formula; symmetry; system; method; result; observed
HgZn2Te3; Pm; neutral Zn vacancy (site 3 of 4), 24-atom cell; DFT-HSE06; "calculated width of the largest electronic gap close to EF 1.204 eV; calculated ε(lowest unoccupied) − ε(highest occupied) 0.000 eV"; -
ordered Ga0.75Al0.25N; R3m, No. 160; neutral Ga vacancy (V_Ga) (site 2 of 3), 32-atom cell; DFT-HSE06; "calculated width of the largest electronic gap close to EF 1.210 eV; calculated ε(lowest unoccupied) − ε(highest occupied) 1.210 eV; cell spin magnetic moment 3 Bohr magnetons; largest atomic spin magnetic moment 0.683 Bohr magnetons"; Ga0.75Al0.25N (alloy, P63mc): band gap = 3.95 eV (film, 106 nm, 300 K, spectroscopic ellipsometry)